Calculated properties

[PET-OMat-S (machine-learned potential)] Hf₃Bi₂ [R3̄m] (remark: without LO-TO splitting): highest zone-center phonon = 153 cm⁻¹
[hybrid DFT (HSE06)] CaLaGa₄ [Imm2] (remark: without LO-TO splitting): highest zone-center phonon = 208 cm⁻¹
[DFT (r2SCAN)] Ga₃AlAsSb₃ [Cm], on the lattice of Ga3AlPSb3 (remark: without LO-TO splitting): highest zone-center phonon = 344 cm⁻¹
[DFT-PBEsol] Sn₃Ge₅ [P4̄3m] (remark: without LO-TO splitting): highest zone-center phonon = 241 cm⁻¹
[PET-OMat-S (machine-learned potential)] SrZrO3 [R-3]: volume = 15.3 Å³ per atom; vs expt.: SrZrO3 (Pnma): volume = 13.79 Å³/atom (diffraction)
[DFT-PBEsol] SrPt₃Cu₂ [P6/mmm]: resistivity times mean free path, ρλ (along c) = 17.09 10⁻¹⁶ Ω m², Poisson's ratio (Hill average) = 0.302, longitudinal speed of sound in a polycrystal = 4.378 km/s, transverse speed of sound in a polycrystal = 2.330 km/s, elastic Debye temperature = 301.0 K
[MACE-MPA-0 (machine-learned potential)] PtCuAl2 [P-6m2]: shear modulus (Hill average) = 41.92 GPa, Young's modulus (Hill average) = 113.1 GPa, elastic constant C11 = 151.5 GPa, elastic constant C12 = 90.87 GPa, elastic constant C13 = 110.2 GPa, elastic constant C33 = 233.7 GPa
[PET-OMat-S (machine-learned potential)] CaCu₅ [F4̄3m]: volume = 14.6 Å³ per atom
[HLE17] Al2Te3 [P3m1]: calculated band gap = 1.26 eV; vs expt.: Al2Te3 (phase not stated): band gap = 2.4 eV
[PBEsol+DMFT] WNi₂ [Immm]: largest lasting moment of a d shell in the paramagnet = 0.053 μB, largest instantaneous moment of a d shell = 1.045 μB, mass enhancement of the quasiparticles = 1.200
[r2SCAN+D4] Ga₃AlPAs₃ [Pmm2], +1% biaxial strain in the (001) plane: volume = 22.1 Å³ per atom
[DFT-PBEsol] Al₃B₂As₅ [R3m], on the lattice of Ga3B2As5 (remark: without LO-TO splitting): highest zone-center phonon = 662 cm⁻¹